Relaxed structures from a DFT study of Rh on Pb's site in PbS (Fm-3m)

They can include metastable forms and reference structures, such as a clean host or a free molecule. Learned potentials proposed many of the starting structures, and made any amorphous part.

A periodic cell (Pb63RhS64, atomic moments summing to 0.9 μB), relaxed in r2SCAN+rVV10:
128
Lattice="-11.8838 0 11.8838 0 11.8838 11.8838 -11.8838 11.8838 0" pbc="T T T"
Pb -2.861 2.914 0.05
Rh -11.841 11.893 0.114
S -11.827 11.893 2.912
Pb -5.888 2.97 3.019
S -2.917 2.976 3.01
Pb -8.869 5.952 3.019
S -5.89 5.95 3.008
S -8.868 8.925 3.009
Pb -11.831 8.972 2.973
Pb -14.741 11.893 2.965
Pb -11.836 11.894 5.936
Pb -8.867 2.975 5.998
S -5.896 2.977 5.984
Pb -11.834 5.947 5.99
S -8.867 5.949 5.986
Pb -5.891 5.95 5.991
S -2.92 5.953 5.982
Pb -14.804 8.923 5.982
S -11.837 8.929 5.972
Pb -8.863 8.924 5.981
S -5.893 8.925 5.985
Pb -17.78 11.892 5.994
S -14.804 11.893 5.966
S -8.875 11.893 5.963
Pb -14.805 14.862 5.982
S -11.837 14.858 5.972
Pb -11.832 8.926 8.916
Pb -14.801 11.893 8.914
S -11.835 11.893 8.931
Pb -8.862 11.893 8.917
Pb -11.833 14.861 8.917
Pb -11.836 2.929 9.012
S -8.873 2.974 8.96
Pb -14.798 5.946 8.958
Pb -8.87 5.945 8.958
S -11.838 5.957 8.962
S -5.895 5.951 8.963
Pb -17.781 8.93 8.957
S -14.807 8.925 8.956
S -8.867 8.922 8.954
Pb -5.888 8.928 8.957
S -2.92 8.926 8.957
Pb -20.809 11.893 9.018
S -17.778 11.893 8.971
S -5.904 11.893 8.967
Pb -17.782 14.854 8.957
S -14.807 14.862 8.955
S -8.867 14.865 8.954
Pb -14.798 17.839 8.957
S -11.837 17.83 8.961
S -11.835 2.473 11.935
S -14.79 5.948 11.924
S -8.882 5.942 11.927
Pb -17.772 5.953 11.928
Pb -11.833 6.023 11.934
S -17.78 8.943 11.927
Pb -14.833 8.893 11.928
S -11.836 8.862 11.923
Pb -8.831 8.89 11.93
S -5.895 8.943 11.927
Pb -20.803 8.994 11.932
S -21.273 11.893 11.936
Pb -17.693 11.893 11.929
S -14.874 11.894 11.921
Pb -11.823 11.896 11.933
S -8.801 11.893 11.918
Pb -5.97 11.894 11.935
S -2.416 11.895 11.923
Pb -20.805 14.791 11.932
S -17.783 14.843 11.926
S -5.895 14.843 11.926
Pb -14.834 14.896 11.929
S -11.837 14.924 11.924
Pb -8.832 14.897 11.93
Pb -17.774 17.833 11.928
S -14.789 17.838 11.924
Pb -11.831 17.766 11.934
S -8.881 17.843 11.928
Pb -14.745 20.874 11.934
S -11.833 21.308 11.937
Pb -20.793 11.893 14.847
S -11.837 11.894 14.812
Pb -14.792 5.949 14.9
S -11.834 5.957 14.879
Pb -17.775 8.929 14.902
S -14.804 8.922 14.898
Pb -11.83 8.921 14.934
S -8.863 8.921 14.9
S -17.772 11.892 14.874
Pb -14.804 11.893 14.929
Pb -8.857 11.893 14.937
S -5.902 11.892 14.873
Pb -23.716 14.812 14.856
S -20.753 14.859 14.893
Pb -17.775 14.854 14.901
S -14.805 14.864 14.898
Pb -11.831 14.866 14.934
S -8.864 14.864 14.9
Pb -20.754 17.832 14.902
S -17.774 17.834 14.892
Pb -14.792 17.835 14.901
S -11.833 17.828 14.88
Pb -17.772 20.815 14.903
S -14.8 20.81 14.894
Pb -14.801 8.927 17.878
S -11.837 8.924 17.877
Pb -17.771 11.892 17.87
S -14.81 11.892 17.875
Pb -11.833 11.893 17.921
S -8.872 11.892 17.88
Pb -20.747 14.86 17.865
S -17.777 14.859 17.869
Pb -14.801 14.857 17.878
S -11.838 14.862 17.879
Pb -23.718 17.839 17.872
S -20.752 17.836 17.869
Pb -17.776 17.833 17.874
S -14.804 17.833 17.867
Pb -20.75 20.81 17.881
S -17.78 20.807 17.868
S -11.837 11.895 20.802
Pb -17.772 14.857 20.841
S -14.804 14.861 20.841
Pb -20.754 17.84 20.841
S -17.779 17.834 20.847
S -20.756 20.813 20.844
Pb -14.752 11.893 20.896
Pb -23.72 20.859 20.895

A periodic cell (Pb26RhS27, charge +2, net moment 1 μB), relaxed in HSE06:
54
Lattice="8.9129 0 -8.9129 0 8.9129 -8.9129 8.9129 8.9129 0" pbc="T T T"
S 8.942 8.919 -15.376
Pb 14.847 11.892 -14.862
Pb 11.899 14.869 -14.85
S 14.894 14.871 -14.921
S 11.899 11.902 -14.849
Pb 5.963 5.964 -11.87
S 8.882 5.971 -11.862
S 5.942 8.909 -11.892
Pb 8.931 8.923 -11.899
Pb 14.891 8.927 -11.855
Pb 11.884 11.892 -11.9
S 14.854 11.877 -11.895
S 11.827 14.871 -11.855
S 11.815 8.92 -11.83
S 8.893 11.865 -11.841
Pb 8.93 14.924 -11.811
S 5.978 5.97 -8.953
S 8.915 2.438 -8.921
Pb 2.938 5.999 -8.905
Pb 8.932 6.011 -8.901
S 11.832 5.977 -8.904
S 2.468 8.919 -8.898
Pb 5.934 8.922 -8.904
S 8.918 8.92 -8.918
Pb 11.906 8.918 -8.927
S 15.362 8.923 -8.947
Pb 8.912 11.821 -8.924
Pb 14.904 11.843 -8.924
S 5.994 11.865 -8.942
S 11.849 11.871 -8.892
Pb 6.022 14.924 -8.906
S 8.914 15.41 -8.926
Pb 5.969 0.01 -5.966
Pb 8.906 2.917 -6.016
S 5.997 2.97 -5.994
Pb 0.018 6 -5.984
S 2.971 5.962 -5.952
S 8.932 5.975 -6.006
Pb 2.944 8.914 -5.979
S 6.009 8.92 -6.017
S 11.882 8.933 -5.956
S 8.945 11.869 -5.985
Pb 11.879 11.882 -5.958
Pb 5.952 5.948 -5.929
Pb 8.906 8.917 -5.918
Pb 2.958 0.011 -2.954
Pb 5.942 2.973 -2.98
Pb 2.993 5.949 -2.969
S 5.923 5.936 -3.001
Pb -0.001 2.931 -2.932
S 2.931 2.97 -2.928
S 8.886 8.924 -2.483
Rh 0.002 0.009 -0.01
Pb 2.907 2.917 -0.017

A periodic cell (Pb26RhS27, charge +1), relaxed in HSE06:
54
Lattice="8.9129 0 -8.9129 0 8.9129 -8.9129 8.9129 8.9129 0" pbc="T T T"
S 8.943 8.908 -15.373
Pb 5.972 8.912 -14.882
S 11.897 11.872 -14.85
Pb 14.858 11.895 -14.859
S 14.884 14.873 -14.904
Pb 5.956 5.948 -11.875
S 8.889 5.986 -11.862
Pb 2.953 8.913 -11.861
S 5.942 8.908 -11.884
Pb 8.932 8.919 -11.891
Pb 5.95 11.883 -11.881
Pb 11.886 11.895 -11.888
S 14.848 11.863 -11.897
S 11.841 14.874 -11.862
Pb 8.911 2.94 -11.829
S 11.814 8.912 -11.83
S 8.898 11.834 -11.835
Pb 8.92 14.896 -11.817
S 8.92 2.425 -8.913
Pb 6.005 2.939 -8.922
Pb 11.824 2.935 -8.912
S 5.974 5.984 -8.943
Pb 8.926 6.01 -8.904
S 11.825 5.985 -8.906
S 2.465 8.909 -8.895
Pb 5.939 8.918 -8.902
S 8.917 8.918 -8.917
Pb 11.898 8.917 -8.927
S 15.364 8.909 -8.946
S 5.996 11.832 -8.934
Pb 8.913 11.845 -8.92
S 11.848 11.834 -8.899
Pb 6.014 14.895 -8.914
Pb 11.837 14.892 -8.911
S 8.906 15.389 -8.93
S 5.981 2.946 -5.982
Pb 8.922 2.934 -6.011
S 8.927 5.984 -6.01
Pb 2.946 8.916 -5.974
S 6.009 8.912 -6.013
S 11.879 8.915 -5.96
S 8.934 11.832 -5.982
Pb 11.883 11.882 -5.951
Pb 8.923 14.891 -5.994
Pb 5.955 5.937 -5.942
Pb 11.89 5.944 -5.944
S 2.974 5.96 -5.948
Pb 8.903 8.917 -5.926
Pb 2.977 5.937 -2.965
S 5.926 5.952 -2.993
S 2.938 2.947 -2.939
Pb 5.975 8.917 -2.943
S 8.883 8.91 -2.477
Rh 8.914 8.91 -0.008

A periodic cell (Pb26RhS27, net moment 1 μB), relaxed in HSE06:
54
Lattice="8.9129 0 -8.9129 0 8.9129 -8.9129 8.9129 8.9129 0" pbc="T T T"
S 8.922 8.906 -15.376
Pb 6.025 8.907 -14.876
Pb 8.96 11.844 -14.885
S 11.853 11.86 -14.905
S 14.839 14.856 -14.92
Pb 11.921 14.85 -14.837
S 8.875 5.944 -11.927
S 5.908 8.896 -11.924
S 11.791 8.898 -11.879
S 8.877 11.841 -11.918
S 14.822 11.853 -11.929
S 11.833 14.855 -11.918
Pb 8.953 2.949 -11.798
Pb 5.995 5.945 -11.847
Pb 2.968 8.907 -11.814
Pb 8.964 8.912 -11.813
Pb 5.995 11.872 -11.847
Pb 11.922 11.884 -11.848
Pb 8.954 14.874 -11.8
S 5.918 5.948 -8.963
S 11.843 5.953 -8.951
S 15.358 8.895 -8.955
S 5.925 11.842 -8.962
S 8.891 14.89 -8.951
Pb 6.047 2.946 -8.889
S 8.896 2.969 -8.947
Pb 8.953 5.829 -8.889
Pb 2.957 5.97 -8.885
S 2.469 8.906 -8.926
Pb 6.031 8.911 -8.881
S 8.935 8.92 -8.91
Pb 11.868 8.908 -8.905
Pb 2.959 11.843 -8.884
S 11.838 11.861 -8.949
Pb 8.957 11.995 -8.886
Pb 6.044 14.874 -8.89
Rh 8.916 17.791 -8.929
S 5.93 2.938 -6.008
S 2.938 5.938 -5.992
Pb 0.046 5.972 -5.976
S 8.892 5.95 -5.998
Pb 2.947 8.907 -5.985
S 5.971 8.899 -6.045
Pb 8.936 8.909 -5.973
S 11.845 8.9 -6.007
S 8.894 11.858 -6.003
Pb 3.009 2.966 -5.923
Pb 6 5.935 -5.924
Pb 5.997 11.884 -5.921
S 2.919 2.939 -3.001
S 5.907 5.937 -3.019
Pb 3.006 5.935 -2.932
Pb 6.05 8.907 -2.879
S 8.882 8.895 -2.491

A periodic cell (Pb26RhS27, charge -1, net moment 2 μB), relaxed in HSE06:
54
Lattice="8.9129 0 -8.9129 0 8.9129 -8.9129 8.9129 8.9129 0" pbc="T T T"
Pb 11.868 11.864 -17.798
Pb 14.906 14.913 -17.802
Pb 8.949 5.993 -14.858
Pb 6.008 8.919 -14.875
Pb 11.864 8.903 -14.861
Pb 8.95 11.847 -14.853
S 11.838 11.88 -14.902
Pb 11.92 14.851 -14.852
S 14.818 14.863 -14.882
S 8.896 8.923 -14.725
S 11.891 14.794 -11.957
Pb 5.999 5.945 -11.853
S 8.9 5.92 -11.918
S 5.938 8.902 -11.902
Pb 8.911 8.918 -11.914
S 11.903 8.876 -11.94
S 8.89 11.889 -11.906
Pb 11.924 11.856 -11.852
S 14.831 11.877 -11.913
Pb 8.954 2.959 -11.79
Pb 14.88 8.909 -11.83
Pb 5.986 11.885 -11.829
Pb 8.985 14.873 -11.834
Pb 11.873 17.777 -11.842
Rh 9.54 17.22 -9.566
S 11.863 5.906 -8.963
S 11.828 11.874 -8.959
Pb 6.023 2.947 -8.873
S 8.868 3.136 -8.929
S 5.914 5.933 -8.938
Pb 8.935 5.914 -8.885
Pb 2.983 5.957 -8.911
S 2.878 8.897 -8.926
Pb 5.972 8.925 -8.905
Pb 11.921 8.916 -8.893
S 14.713 8.916 -8.924
S 5.882 11.899 -8.941
Pb 8.941 11.87 -8.864
S 8.881 14.976 -8.939
S 8.793 9.037 -8.809
S 5.899 2.983 -5.972
S 2.933 5.932 -5.994
S 8.876 5.941 -5.968
Pb 8.936 8.92 -5.959
S 11.862 8.902 -5.974
S 8.869 11.906 -5.961
Pb 2.997 2.961 -5.907
Pb 5.988 5.962 -5.914
S 5.899 8.924 -5.941
Pb 5.989 11.877 -5.91
S 2.941 2.934 -3.011
S 5.925 5.932 -2.994
Pb 3.006 5.939 -2.942
S 8.891 8.916 -2.895

A periodic cell (Pb26RhS27, charge -2, net moment 1 μB), relaxed in HSE06:
54
Lattice="8.9129 0 -8.9129 0 8.9129 -8.9129 8.9129 8.9129 0" pbc="T T T"
Pb 11.882 11.903 -17.797
Pb 5.976 8.925 -14.868
Pb 11.844 8.899 -14.857
S 11.817 11.886 -14.918
S 14.805 14.848 -14.898
Pb 11.932 14.861 -14.878
Pb 8.957 5.998 -14.85
Pb 8.951 11.85 -14.841
S 8.871 8.926 -14.692
S 8.899 5.846 -11.955
S 11.939 8.863 -11.956
S 11.932 14.735 -12.028
S 5.994 8.89 -11.909
Pb 8.903 8.914 -11.898
S 8.891 11.826 -11.909
Pb 11.933 11.822 -11.855
S 14.84 11.862 -11.93
Pb 8.97 2.929 -11.753
Pb 6.026 5.941 -11.846
Pb 14.894 8.888 -11.81
Pb 5.993 11.864 -11.823
Pb 9.019 14.901 -11.789
Pb 11.771 17.702 -11.779
Rh 9.945 17.033 -9.646
S 5.932 5.945 -8.957
S 11.849 5.919 -9.008
S 5.879 11.923 -8.957
S 11.811 11.858 -8.993
Pb 11.83 14.93 -8.96
S 8.819 14.981 -8.973
Pb 6.007 2.963 -8.87
S 8.847 3.157 -8.918
Pb 8.926 5.94 -8.882
Pb 14.901 6.037 -8.903
Pb 5.978 8.942 -8.911
Pb 11.898 8.928 -8.905
S 14.698 8.943 -8.919
S 3.025 9.017 -8.863
Pb 8.947 11.897 -8.863
S 8.816 9.052 -8.758
S 5.883 2.98 -5.984
S 2.906 5.93 -6.026
S 8.848 5.938 -5.998
S 11.863 8.905 -6.022
S 8.85 11.914 -5.955
Pb 2.994 2.947 -5.914
Pb 5.987 5.977 -5.926
S 5.892 8.917 -5.934
Pb 8.947 8.919 -5.935
Pb 5.997 11.873 -5.907
S 2.939 2.927 -3.03
Pb 3.013 5.933 -2.952
S 5.919 5.909 -3.018
S 8.879 8.821 -2.823

A periodic cell (Pb26RhS27, charge -3), relaxed in HSE06:
54
Lattice="8.9129 0 -8.9129 0 8.9129 -8.9129 8.9129 8.9129 0" pbc="T T T"
Pb 8.92 6.015 -14.864
Pb 11.817 8.887 -14.888
S 11.867 11.881 -14.902
S 14.845 14.842 -14.832
S 8.879 8.945 -14.688
S 11.967 8.88 -11.967
S 12.009 14.727 -12.004
Pb 5.997 5.943 -11.876
S 8.943 5.86 -11.916
S 6.045 8.925 -11.88
Pb 8.907 8.928 -11.88
Pb 11.869 11.834 -11.869
Pb 5.962 11.871 -11.851
S 14.902 11.892 -11.871
Pb 8.938 2.934 -11.793
Pb 14.883 8.891 -11.817
S 8.953 11.824 -11.848
Pb 9.021 15.015 -11.713
Pb 11.739 17.731 -11.746
Rh 9.858 17.039 -9.86
S 11.849 11.816 -8.955
Pb 11.707 15.012 -9.032
Pb 11.789 2.926 -8.938
Pb 5.949 2.959 -8.903
S 8.857 3.141 -8.859
S 5.989 5.932 -8.885
Pb 8.888 5.944 -8.892
S 11.92 5.853 -8.939
Pb 14.863 6.014 -8.921
S 2.951 8.92 -8.85
Pb 5.927 8.923 -8.928
Pb 11.878 8.922 -8.912
S 14.682 8.94 -8.88
S 5.905 11.914 -8.893
Pb 8.905 11.924 -8.898
S 8.856 14.967 -8.86
S 8.766 9.057 -8.772
Pb 5.952 0.01 -5.953
Pb 8.908 2.958 -5.95
S 2.959 5.92 -5.951
S 8.897 5.938 -5.984
Pb 11.869 5.94 -6.001
Pb 5.952 5.978 -5.958
S 11.88 8.914 -6.047
Pb 11.859 11.87 -5.961
S 5.921 2.991 -5.924
S 5.901 8.927 -5.902
Pb 8.927 8.929 -5.933
Pb 5.944 11.872 -5.943
S 8.89 11.921 -5.905
S 3.01 2.965 -3.012
Pb 2.978 5.939 -2.979
S 8.849 8.92 -2.955
S 5.957 5.931 -2.946

A periodic cell (Pb26RhS27, charge +3, net moment 2 μB), relaxed in HSE06:
54
Lattice="8.9129 0 -8.9129 0 8.9129 -8.9129 8.9129 8.9129 0" pbc="T T T"
Pb 14.919 14.91 -17.814
S 8.92 8.915 -15.382
Pb 14.84 11.896 -14.857
S 14.883 14.874 -14.901
S 11.895 11.88 -14.85
Pb 5.961 5.941 -11.871
S 8.892 5.972 -11.857
Pb 2.964 8.91 -11.876
S 5.957 8.907 -11.878
Pb 8.936 8.918 -11.873
Pb 5.956 11.892 -11.877
Pb 11.89 11.896 -11.903
S 14.858 11.86 -11.889
S 11.844 14.873 -11.864
S 11.846 8.914 -11.849
S 8.903 11.841 -11.838
Pb 8.933 14.909 -11.824
S 8.919 2.422 -8.914
Pb 5.992 2.928 -8.913
S 5.977 5.971 -8.942
Pb 8.926 6 -8.905
S 11.832 5.983 -8.904
S 2.456 8.915 -8.913
Pb 5.959 8.918 -8.897
S 8.916 8.914 -8.917
Pb 11.873 8.911 -8.934
S 15.375 8.91 -8.926
S 5.996 11.842 -8.931
Pb 8.908 11.828 -8.926
S 11.851 11.853 -8.898
Pb 11.841 14.9 -8.925
S 8.91 15.404 -8.925
Pb 8.905 2.917 -6.008
S 5.985 2.951 -5.976
Pb 11.88 5.933 -5.953
S 2.969 5.966 -5.951
S 8.929 5.984 -6.001
Pb 2.927 8.917 -5.993
S 5.983 8.914 -5.989
Pb 8.896 8.91 -5.954
S 11.872 8.916 -5.96
Pb 14.868 8.911 -5.957
S 8.935 11.852 -5.981
Pb 11.87 11.883 -5.964
Pb 8.907 14.9 -5.992
Pb 5.945 5.933 -5.932
Pb 2.99 5.935 -2.973
S 5.935 5.947 -2.986
Pb 0.006 2.929 -2.926
S 2.944 2.951 -2.936
Pb 5.991 8.916 -2.928
S 8.909 8.91 -2.461
Pb 2.914 2.918 -0.014
Rh 8.915 8.913 -0.007

A periodic cell (Pb26RhS27, charge -1), relaxed in HSE06:
54
Lattice="8.9129 0 -8.9129 0 8.9129 -8.9129 8.9129 8.9129 0" pbc="T T T"
S 11.817 11.845 -14.925
Pb 11.926 14.857 -14.857
S 14.794 14.864 -14.918
Pb 8.948 5.968 -14.837
Pb 8.935 11.846 -14.82
S 8.875 8.93 -14.673
S 11.928 14.749 -12.085
S 8.866 5.779 -12.003
S 12.046 8.895 -12.013
Pb 5.991 5.933 -11.907
S 6.042 8.908 -11.94
Pb 8.891 8.924 -11.916
S 8.865 11.819 -11.947
Pb 11.948 11.873 -11.927
S 14.809 11.885 -11.942
Pb 14.87 8.9 -11.821
Pb 5.993 11.867 -11.832
Pb 9.04 14.92 -11.788
Pb 11.773 17.72 -11.797
Pb 8.954 2.9 -11.725
Rh 10.179 16.625 -9.388
S 8.844 3.198 -8.957
S 5.756 5.95 -8.982
S 11.721 6.125 -9.04
S 14.679 8.945 -8.959
S 3.007 9.205 -8.986
S 5.848 11.927 -8.968
S 11.798 12.123 -8.998
S 8.674 14.887 -9.023
Pb 6.034 2.924 -8.88
Pb 11.847 3.049 -8.907
Pb 8.926 5.984 -8.901
Pb 14.845 6.055 -8.904
Pb 11.87 8.937 -8.912
Pb 5.922 8.956 -8.909
Pb 8.917 11.942 -8.869
Pb 3.098 5.858 -8.796
S 8.807 9.054 -8.655
Pb 5.971 0.013 -5.955
S 5.877 2.978 -6.002
S 2.921 5.869 -5.981
S 8.838 5.96 -6.036
Pb 2.917 8.907 -5.994
S 5.867 8.928 -5.992
S 11.85 8.882 -6.038
S 8.853 11.944 -5.997
Pb 2.988 2.946 -5.86
Pb 6.005 5.962 -5.869
Pb 8.894 8.93 -5.949
Pb 5.999 11.871 -5.917
S 2.912 2.976 -3.035
S 5.888 5.93 -3.039
Pb 3.009 5.952 -2.986
S 9.043 8.772 -2.245

A periodic cell (Pb26RhS27, charge +2, net moment 1 μB), relaxed in DD-RSH-CAM:
54
Lattice="8.9129 0 -8.9129 0 8.9129 -8.9129 8.9129 8.9129 0" pbc="T T T"
S 8.943 8.92 -15.371
S 11.898 11.904 -14.85
Pb 14.848 11.89 -14.865
S 14.893 14.87 -14.919
Pb 5.965 5.966 -11.869
S 8.884 5.972 -11.861
S 5.942 8.909 -11.891
Pb 8.93 8.923 -11.904
Pb 14.889 8.926 -11.857
Pb 11.882 11.89 -11.898
S 14.854 11.88 -11.895
S 11.83 14.87 -11.856
Pb 8.911 2.933 -11.842
S 11.815 8.92 -11.829
S 8.893 11.863 -11.842
Pb 8.929 14.921 -11.809
S 5.978 5.972 -8.951
S 8.914 2.445 -8.921
Pb 5.994 2.932 -8.925
Pb 2.935 5.997 -8.904
Pb 8.932 6.007 -8.902
S 11.832 5.979 -8.904
S 2.472 8.92 -8.897
Pb 5.93 8.922 -8.905
S 8.918 8.92 -8.918
Pb 11.911 8.918 -8.927
S 15.358 8.923 -8.948
Pb 8.912 11.826 -8.924
S 5.993 11.863 -8.942
S 11.848 11.869 -8.893
Pb 6.025 14.921 -8.907
S 8.915 15.403 -8.925
Pb 5.972 0.01 -5.969
Pb 8.907 2.92 -6.018
S 5.994 2.971 -5.992
Pb 0.019 5.998 -5.987
S 2.971 5.959 -5.952
S 8.931 5.977 -6.005
Pb 2.946 8.914 -5.977
S 6.01 8.92 -6.017
S 11.881 8.933 -5.957
S 8.944 11.868 -5.986
Pb 11.878 11.879 -5.96
Pb 5.954 5.949 -5.931
Pb 11.898 5.96 -5.938
Pb 8.907 8.917 -5.914
Pb 2.956 0.011 -2.951
Pb 5.942 2.969 -2.98
S 5.924 5.935 -3
Pb 2.991 5.951 -2.967
S 2.932 2.971 -2.93
S 8.886 8.923 -2.487
Rh 0.003 0.009 -0.01
Pb 2.904 2.92 -0.015

A periodic cell (Pb26RhS27, charge +1), relaxed in DD-RSH-CAM:
54
Lattice="8.9129 0 -8.9129 0 8.9129 -8.9129 8.9129 8.9129 0" pbc="T T T"
S 8.944 8.908 -15.369
Pb 5.974 8.913 -14.884
Pb 11.891 14.858 -14.856
S 14.886 14.876 -14.905
S 11.898 11.871 -14.85
Pb 5.954 5.948 -11.877
S 8.888 5.988 -11.863
Pb 2.951 8.913 -11.859
S 5.943 8.908 -11.883
Pb 8.931 8.919 -11.9
Pb 5.948 11.883 -11.883
Pb 11.884 11.896 -11.886
S 14.847 11.861 -11.897
S 11.84 14.877 -11.86
Pb 8.91 2.941 -11.828
S 11.813 8.912 -11.829
S 8.896 11.832 -11.836
Pb 8.918 14.894 -11.818
S 8.92 2.426 -8.912
Pb 6.005 2.94 -8.923
Pb 11.824 2.937 -8.911
S 5.973 5.986 -8.944
Pb 8.925 6.004 -8.905
S 11.826 5.987 -8.905
S 2.468 8.91 -8.894
Pb 5.931 8.918 -8.903
S 8.917 8.918 -8.917
Pb 11.906 8.916 -8.926
S 15.36 8.909 -8.947
S 5.995 11.83 -8.936
S 11.849 11.832 -8.898
Pb 8.914 11.852 -8.919
Pb 6.013 14.894 -8.915
Pb 11.836 14.891 -8.91
S 8.906 15.39 -8.93
S 5.983 2.944 -5.984
Pb 8.923 2.935 -6.01
S 8.928 5.986 -6.009
Pb 2.95 8.916 -5.97
S 6.01 8.911 -6.013
S 11.878 8.916 -5.961
S 8.936 11.83 -5.981
Pb 8.924 14.89 -5.995
Pb 5.955 5.936 -5.943
S 2.974 5.961 -5.948
Pb 8.904 8.916 -5.919
Pb 5.947 11.895 -5.947
Pb 11.884 11.882 -5.95
Pb 2.976 5.936 -2.965
S 5.926 5.952 -2.993
S 2.936 2.945 -2.938
Pb 5.97 8.916 -2.947
S 8.882 8.91 -2.481
Rh 8.914 8.911 -0.007

A periodic cell (Pb26RhS27, net moment 1 μB), relaxed in DD-RSH-CAM:
54
Lattice="8.9129 0 -8.9129 0 8.9129 -8.9129 8.9129 8.9129 0" pbc="T T T"
Pb 11.872 11.848 -17.797
S 8.923 8.907 -15.364
Pb 6.024 8.907 -14.876
Pb 8.96 11.848 -14.884
S 11.854 11.86 -14.903
S 14.839 14.857 -14.919
Pb 11.921 14.85 -14.837
S 8.876 5.944 -11.929
S 5.907 8.896 -11.925
S 11.792 8.898 -11.878
S 8.877 11.842 -11.92
S 14.822 11.852 -11.929
S 11.834 14.856 -11.918
Pb 8.953 2.952 -11.799
Pb 5.994 5.944 -11.847
Pb 2.968 8.907 -11.817
Pb 8.961 8.912 -11.824
Pb 5.994 11.873 -11.848
Pb 11.922 11.885 -11.848
Pb 8.953 14.872 -11.8
S 5.915 5.947 -8.963
S 11.846 5.952 -8.951
S 15.346 8.897 -8.954
S 5.923 11.842 -8.961
S 8.892 14.868 -8.951
Pb 6.045 2.949 -8.89
S 8.896 2.982 -8.947
Pb 8.952 5.842 -8.89
Pb 2.955 5.968 -8.885
S 2.481 8.907 -8.925
Pb 6.02 8.91 -8.884
S 8.935 8.92 -8.91
Pb 11.884 8.909 -8.907
S 11.842 11.861 -8.948
Pb 8.957 11.983 -8.886
Pb 6.044 14.871 -8.89
Rh 8.916 17.796 -8.929
S 5.93 2.937 -6.007
S 2.939 5.938 -5.99
S 8.892 5.949 -5.995
Pb 0.046 5.969 -5.978
Pb 2.951 8.907 -5.981
S 5.971 8.899 -6.044
Pb 8.934 8.909 -5.959
S 11.845 8.9 -6.007
S 8.894 11.858 -6
Pb 3.01 2.965 -5.923
Pb 6 5.934 -5.925
Pb 5.997 11.885 -5.922
S 2.92 2.938 -3.001
S 5.907 5.939 -3.019
Pb 3.006 5.934 -2.932
Pb 6.044 8.907 -2.885
S 8.883 8.896 -2.503

A periodic cell (Pb26RhS27, charge -2, net moment 1 μB), relaxed in DD-RSH-CAM:
54
Lattice="8.9129 0 -8.9129 0 8.9129 -8.9129 8.9129 8.9129 0" pbc="T T T"
Pb 11.883 11.902 -17.796
Pb 8.955 5.997 -14.851
Pb 5.976 8.926 -14.871
Pb 11.845 8.901 -14.857
S 11.817 11.888 -14.915
S 14.805 14.845 -14.895
Pb 11.93 14.862 -14.878
Pb 8.949 11.849 -14.844
S 8.871 8.925 -14.698
S 8.901 5.846 -11.952
S 11.94 8.862 -11.955
S 11.927 14.738 -12.022
S 5.989 8.89 -11.913
Pb 8.905 8.911 -11.897
S 8.892 11.83 -11.91
Pb 11.934 11.823 -11.856
S 14.842 11.864 -11.93
Pb 8.969 2.925 -11.756
Pb 6.025 5.94 -11.846
Pb 14.896 8.89 -11.812
Pb 5.993 11.864 -11.825
Pb 9.008 14.892 -11.794
Pb 11.774 17.705 -11.78
Rh 9.924 17.059 -9.637
S 5.928 5.938 -8.956
S 11.848 5.919 -9.007
S 5.881 11.927 -8.957
S 11.815 11.87 -8.993
Pb 11.834 14.934 -8.957
S 8.825 14.962 -8.972
Pb 6.008 2.961 -8.87
S 8.849 3.155 -8.918
Pb 8.928 5.943 -8.882
Pb 14.906 6.035 -8.9
Pb 5.976 8.941 -8.912
Pb 11.896 8.928 -8.905
S 14.699 8.943 -8.919
S 3.033 9.014 -8.859
Pb 8.947 11.902 -8.863
S 8.817 9.043 -8.766
S 5.883 2.983 -5.982
S 2.908 5.927 -6.027
S 8.848 5.934 -5.993
S 11.866 8.905 -6.013
S 8.85 11.917 -5.953
Pb 2.994 2.947 -5.916
Pb 5.984 5.976 -5.926
S 5.891 8.918 -5.931
Pb 8.947 8.919 -5.929
Pb 5.995 11.873 -5.908
S 2.941 2.924 -3.03
Pb 3.013 5.931 -2.954
S 5.924 5.907 -3.017
S 8.874 8.824 -2.85

A periodic cell (Pb26RhS27, charge -3), relaxed in DD-RSH-CAM:
54
Lattice="8.9129 0 -8.9129 0 8.9129 -8.9129 8.9129 8.9129 0" pbc="T T T"
Pb 8.918 6.015 -14.866
Pb 11.817 8.89 -14.891
S 11.867 11.884 -14.903
S 14.843 14.839 -14.831
S 8.88 8.945 -14.687
S 11.968 8.88 -11.967
S 12.005 14.731 -12.001
Pb 5.997 5.943 -11.876
S 8.944 5.859 -11.915
S 6.04 8.926 -11.884
Pb 8.908 8.927 -11.877
Pb 11.873 11.836 -11.872
Pb 5.965 11.871 -11.852
S 14.903 11.894 -11.871
Pb 8.94 2.931 -11.791
Pb 14.886 8.895 -11.817
S 8.955 11.831 -11.85
Pb 11.747 17.731 -11.754
Pb 9.014 15.005 -11.724
Rh 9.861 17.041 -9.864
S 11.851 11.823 -8.957
Pb 11.718 15.002 -9.026
Pb 11.787 2.922 -8.939
Pb 5.951 2.956 -8.902
S 8.857 3.142 -8.859
S 5.984 5.928 -8.885
Pb 8.888 5.948 -8.891
S 11.92 5.852 -8.94
Pb 14.865 6.014 -8.918
S 2.941 8.916 -8.852
Pb 5.916 8.925 -8.926
Pb 11.873 8.921 -8.913
S 14.68 8.939 -8.881
S 5.903 11.917 -8.893
Pb 8.902 11.933 -8.894
S 8.864 14.974 -8.868
S 8.761 9.056 -8.768
Pb 5.954 0.011 -5.955
Pb 8.906 2.956 -5.952
S 2.959 5.917 -5.955
S 8.897 5.934 -5.979
Pb 11.87 5.94 -6.001
Pb 5.951 5.977 -5.956
S 11.884 8.914 -6.043
Pb 11.859 11.869 -5.963
S 5.92 2.994 -5.922
S 5.901 8.927 -5.902
Pb 8.925 8.932 -5.922
Pb 5.943 11.872 -5.942
S 8.89 11.925 -5.903
S 3.013 2.959 -3.015
Pb 2.981 5.935 -2.983
S 5.961 5.929 -2.946
S 8.851 8.917 -2.946
